Calculated properties

| crystal | space group | system | method | V/N [Å³ per atom] | observed |
|---|---|---|---|---|---|
| Bi4Se3O4 | Amm2, #38 | -1.2% biaxial strain in the (010) plane | GGA-PBEsol | 19.1 | - |
| Na2SeO4 (sodium selenate) | I-42m, #121 | - | PET-OMat-S (machine-learned potential) | 18.3 | Na2SeO4 (Fddd): volume = 13.94 Å³/atom (diffraction) |
| Ta2Nb3C2N3 | P-6m2, #187 | - | GGA-PBEsol | 10.9 | - |
| LaAlTe2 (lanthanum aluminum telluride) | Pm, #6 | -1.2% uniaxial strain along [001] | SCAN0 | 29.1 | - |
| Hf3GaN2 (hafnium gallium nitride) | Immm, #71 | - | r²SCAN | 14.3 | - |
| MoAs2 | Cmc21 | - | r²SCAN | 17.1 | MoAs2 (C2): volume = 16.77 Å³/atom (diffraction) |
| In5NP2As2 | R3m, #160 | -0.8% biaxial strain in the (0001) plane | r2SCAN50 | 23.4 | - |
| TeO2 | Fdd2 | - | HSE | 16.2 | TeO2 (P41212): volume = 14.70 Å³/atom (diffraction) |
| BaSnWO6 | P312 | - | GGA-PBEsol | 15.6 | - |
| Rh7Ga | Fm-3m | +1.6% uniaxial strain along [001] | r²SCAN | 13.8 | - |
| TiNbTa4C6 | C2/m | - | GGA-PBEsol | 10.8 | - |
| InAl3P3Bi | P3m1, #156 | - | N12 | 23.5 | - |
| LiIn2BiS2 (lithium indium bismuth sulfide) | I-4m2, #119 | - | r²SCAN | 27.2 | - |
| Li2InGaO4 (lithium indium gallium oxide) | I-4, #82 | - | r²SCAN | 11.8 | - |
| K2NiF4-type dicalcium silicate | - | - | GGA-PBEsol | 10.5 | Ca2SiO4 (P21/c): volume = 12.32 Å³/atom (diffraction) |
| RbKSe (rubidium potassium selenide) | Pnma, #62 | - | HSE | 36.6 | - |
| AsP7S12 | P1, #1 | - | r2SCAN+D3(BJ)-ATM | 23.0 | - |
| C2HgN2S2 | C2/m | at 2 GPa | HSE06+D3 | 18.3 | C2HgN2S2 (C2/m) at ambient pressure: volume = 20.12 Å³/atom (diffraction) |
| LaCuS2 | P3m1 | - | r2SCAN+D3(BJ) | 22.3 | LaCuS2 (P21/c): volume = 20.70 Å³/atom (diffraction) |
| WC-type tantalum nitride | - | - | optB88-vdW | 11.0 | volume = 10.78 Å³/atom (diffraction) |
| Ag2ZnGeSe2S2 | C2 | - | PET-OMAD-S (machine-learned potential) | 22.4 | - |
| Sc4Mo2AsTe | Cmmm | - | SG4 | 20.3 | - |
| K2MgBrClI2 | Immm | - | r²SCAN | 33.9 | - |
| Al3GaSb2Bi2 | Fmm2 | -3% uniaxial strain along [010] | PBEsol+D3(BJ) | 28.9 | - |
| In3Al3P2Sb4 | P3m1, #156 | at 1.5 GPa | PET-OMAD-S (machine-learned potential) | 27.9 | - |
| intermetallic HfCu2 | P6/mmm, #191 | - | GGA-PBEsol | 14.6 | - |
| BiSeCl (bismuth selenochloride) | P63mc, #186 | - | HSE06+D3 | 30.5 | - |
| CuAg2Sn | I4/mmm | - | TM | 16.8 | - |
| Al2BP2As | P3m1, #156 | +0.5% biaxial strain in the (0001) plane | GGA-PBEsol | 18.3 | - |
| CuGePTe | R3m, #160 | - | r2SCAN+D3(BJ)-ATM | 22.8 | - |
| LaNiSb (lanthanum nickel antimonide) | F-43m, #216 | - | PET-OMAD-S (machine-learned potential) | 23.2 | - |
| Ti2C (dititanium carbide) | P42/mnm, #136 | - | LDA | 12.6 | - |